Q: What does r²SCAN give for SbBPAs in R3m, rhombohedral?
A: The density of states within about 0.2 eV of the Fermi level is 0.217 states/eV per atom and the mean Fermi velocity is 13.43 10⁵ m/s.

Q: What does rSCAN give for molybdenum in Im-3m, cubic?
A: The density of states within about 0.2 eV of the Fermi level is 0.573 states/eV per atom, the mean Fermi velocity is 8.371 10⁵ m/s, the shear modulus (Hill average) is 125.7 GPa, the Young's modulus (Hill average) is 327.4 GPa, the elastic constant C11 is 495.7 GPa and the elastic constant C12 is 165.4 GPa.
Experiment gives it a shear modulus of 125.6 GPa (bcc, polycrystal, 293 K), a Young's modulus of 317 GPa (bcc, 293 K), a C11 of 441 GPa (cubic, single crystal, 298 K, adiabatic) and a C12 of 176 GPa (bcc).

Task: estimate the GGA-PBE result for alpha-Ta2C in P-3m1.
Answer: density of states within about 0.2 eV of the Fermi level 0.235 states/eV per atom and mean Fermi velocity 4.488 10⁵ m/s

Q: What does GGA-PBEsol give for L11 NiCu in R-3m, rhombohedral (-3.6% biaxial strain in the (0001) plane, other dimensions held)?
A: The density of states within about 0.2 eV of the Fermi level is 0.747 states/eV per atom, the mean Fermi velocity is 3.945 10⁵ m/s, the energy relative to the unstrained cell is 50.64 meV/atom and the mean in-plane stress, positive in tension is -21.99 GPa.

Q: What does SCAN give for the rubidium bismuth oxide RbBiO3 in Pm-3m, cubic (remark: doubtful)?
A: The density of states within about 0.2 eV of the Fermi level is 0.355 states/eV per atom.

Task: estimate the GGA-PBEsol result for PtNi3GeSi3 in Pm, monoclinic.
Answer: density of states within about 0.2 eV of the Fermi level 0.293 states/eV per atom

Q: What does PBE+D3 give for InSbTe3 in R3m, rhombohedral (remark: doubtful)?
A: The density of states within about 0.2 eV of the Fermi level is 0.181 states/eV per atom.

Q: What does AM05 give for PtCoGeSi in Pmc21, orthorhombic?
A: The density of states within about 0.2 eV of the Fermi level is 0.257 states/eV per atom.

Q: What does GGA-PBE give for WVSi2 in Pmc21 (on the lattice of WTiSi2)?
A: The density of states within about 0.2 eV of the Fermi level is 0.688 states/eV per atom, the spin polarisation near the Fermi level is -7.70 % and the largest spin moment on one atom is 0.577 μB.

Task: estimate the PBE+rVV10L result for orthorhombic nickel germanide (-1.5% uniaxial strain along [001]).
Answer: density of states within about 0.2 eV of the Fermi level 0.276 states/eV per atom

Q: What does LDA give for the titanium vanadium nitride TiVN2 in P-6m2, hexagonal (at 4 GPa)?
A: The density of states within about 0.2 eV of the Fermi level is 0.493 states/eV per atom and the mean Fermi velocity is 3.076 10⁵ m/s.

Q: What does GGA-PBE give for the chromium iron iridium germanide CrFeIr4Ge2 in R-3m, rhombohedral?
A: The density of states within about 0.2 eV of the Fermi level is 0.807 states/eV per atom, the spin polarisation near the Fermi level is 9.36 % and the largest spin moment on one atom is 2.989 μB.

Task: estimate the GGA-PBE result for NiMo2 intermetallic in P-3m1, trigonal.
Answer: density of states within about 0.2 eV of the Fermi level 1.072 states/eV per atom

Task: estimate the vdW-DF-cx result for the strontium hafnium niobium oxide Sr2HfNbO6 in P4/mmm, tetragonal.
Answer: density of states within about 0.2 eV of the Fermi level 0.240 states/eV per atom

Q: What does PBE+D3(BJ) give for TaTiS2Se2 in C2/m?
A: The density of states within about 0.2 eV of the Fermi level is 0.423 states/eV per atom.

Task: estimate the GGA-PBE result for the titanium nickel palladium germanide Ti3NiPd2Ge3 in Amm2, orthorhombic.
Answer: density of states within about 0.2 eV of the Fermi level 0.561 states/eV per atom

Task: estimate the LDA result for Fe5Co4Pd intermetallic in P4/mmm, tetragonal (+1% biaxial strain in the (001) plane).
Answer: density of states within about 0.2 eV of the Fermi level 0.824 states/eV per atom, spin polarisation near the Fermi level -66.22 % and largest spin moment on one atom 2.801 μB

Task: estimate the LDA result for alpha-Ti in P63/mmc.
Answer: density of states within about 0.2 eV of the Fermi level 1.063 states/eV per atom, shear modulus (Hill average) 37.99 GPa, Young's modulus (Hill average) 103.7 GPa, elastic constant C11 178.9 GPa, elastic constant C12 107.1 GPa and elastic constant C13 93.21 GPa
In the lab, it shows a shear modulus of 43 GPa (approximate), a Young's modulus of 110 GPa (hcp), a C11 of 162.4 GPa (single crystal, 300 K), a C12 of 90 GPa (α (hcp), single crystal, 298 K) and a C13 of 69.4 GPa (single crystal).

Task: estimate the LDA result for ReMoS2Te2 in P3m1, trigonal (+1.6% biaxial strain in the (0001) plane).
Answer: density of states within about 0.2 eV of the Fermi level 0.486 states/eV per atom

Task: estimate the GGA-PBEsol result for the scandium nickel carbide Sc3NiC4 in Immm, orthorhombic.
Answer: density of states within about 0.2 eV of the Fermi level 0.282 states/eV per atom

Q: What does GGA-PBE give for KLaZrNbO6 in F-43m, cubic (at 5 GPa)?
A: The density of states within about 0.2 eV of the Fermi level is 0.255 states/eV per atom.

Q: What does revPBE give for Ta2W3CN4 in Amm2 (+1% uniaxial strain along [001], other dimensions held)?
A: The density of states within about 0.2 eV of the Fermi level is 0.331 states/eV per atom.

Task: estimate the WC result for TiTeSe in P3m1.
Answer: density of states within about 0.2 eV of the Fermi level 0.415 states/eV per atom and mean Fermi velocity 3.576 10⁵ m/s

Q: What does GGA-PBE give for PdPb2 intermetallic in I4/mcm, tetragonal?
A: The density of states within about 0.2 eV of the Fermi level is 0.514 states/eV per atom.